Task: estimate the B3LYP result for SnMoS3Se (space group #156) (6 GPa).
Answer: theoretical energy gap 0.00 eV

Q: What does PBEsol0 give for Cd4S3Te (space group #156) (under biaxial strain of -1.2% in the (0001) plane)?
A: The theoretical energy gap is 0.98 eV.

Q: What does HSE03 give for ScIn2AlO6 (space group #8) (under biaxial strain of +2% in the (010) plane)?
A: The theoretical energy gap is 3.78 eV.

Task: estimate the PBEsol result for CaF2 (space group #123).
Answer: theoretical energy gap 5.04 eV
Measurements on CaF2 (Fm-3m) find a band gap of 12.0 eV.

Task: estimate the HSE06@PBE result for RbBr (space group Pm-3m) (+4.5% shear strain between [001] and [110]).
Answer: theoretical energy gap 5.66 eV
As measured, unstrained RbBr (NaCl structure, Fm-3m) has a band gap of 7.51 eV.

Q: What does GW (G₀W₀@PBE) give for rhombohedral BaTiO3?
A: The theoretical energy gap is 4.29 eV.
As measured, BaTiO3 (P4mm) has a band gap of 3.2 eV (undoped).

Task: estimate the WC result for W3Mo2 (space group Fmmm) (-2% biaxial strain in the (001) plane).
Answer: theoretical energy gap 0.00 eV

Task: estimate the PBE+rVV10L result for ilmenite-type ZnSnO3.
Answer: theoretical energy gap 1.29 eV
Experiment gives it an optical gap of 3.7 eV (at an unstated temperature, by optical absorption).

Task: estimate the r2SCAN result for L10 FePt (space group #123) (+1% biaxial strain in (001), no Poisson relaxation).
Answer: theoretical energy gap 0.00 eV

Q: What does HSE06@PBE give for Mg3CdZn2Se6 (space group P3m1)?
A: The theoretical energy gap is 2.05 eV.

Task: estimate the r2SCAN result for Ba2SrTi3O9 (space group #38).
Answer: theoretical energy gap 2.45 eV

Task: estimate the r²SCAN+rVV10 result for Ag2InSn (space group #123).
Answer: theoretical energy gap 0.00 eV

Task: estimate the RPBE result for CsYTi2O6 (space group P4/mmm) (at 10 GPa).
Answer: theoretical energy gap 1.60 eV

Task: estimate the PBEsol result for Fe2Pt3Ni3 (space group #99) (uniaxial strain ε = +2% along [001]).
Answer: theoretical energy gap 0.00 eV

Task: estimate the PBEsol result for AlSnTe2 (space group #123) (constrained to the InSnTe2 lattice).
Answer: theoretical energy gap 0.00 eV

Q: What does rev-vdW-DF2 give for MoWO5 (space group #107) (15 GPa) (remark: doubtful: it relaxed to a cell whose proportions differ from the given one's by over 8%)?
A: The theoretical energy gap is 0.00 eV.

Q: What does PBE give for rutile SnO2 (space group #136) (under biaxial strain of +2.4% in the (001) plane)?
A: The theoretical energy gap is 0.79 eV.
Experiment gives SnO2 (P42/mnm) a band gap of 3.5 eV (n-type electrode).

Q: What does r2SCAN give for CoNiAl2 (space group #10) (under biaxial strain of +1.5% in the (010) plane)?
A: The theoretical energy gap is 0.00 eV.

Q: What does HSE06 give for InCrBr3 (space group #14)?
A: The theoretical energy gap is 2.33 eV.

Q: What does HSE06 give for Sc3TlC (space group #221)?
A: The theoretical energy gap is 0.00 eV.

Task: estimate the HSE06@PBE result for a sheet of SnTe.
Answer: theoretical energy gap 0.75 eV

Q: What does r2SCAN give for GaBP2 (space group #156)?
A: The theoretical energy gap is 0.61 eV.

Task: estimate the PBEsol result for a 2D form of VMoSe2Te2.
Answer: theoretical energy gap 0.00 eV

Task: estimate the HSE06@PBE result for GeSi2O6 (space group #5) (under biaxial strain of +2% in the (001) plane).
Answer: theoretical energy gap 6.62 eV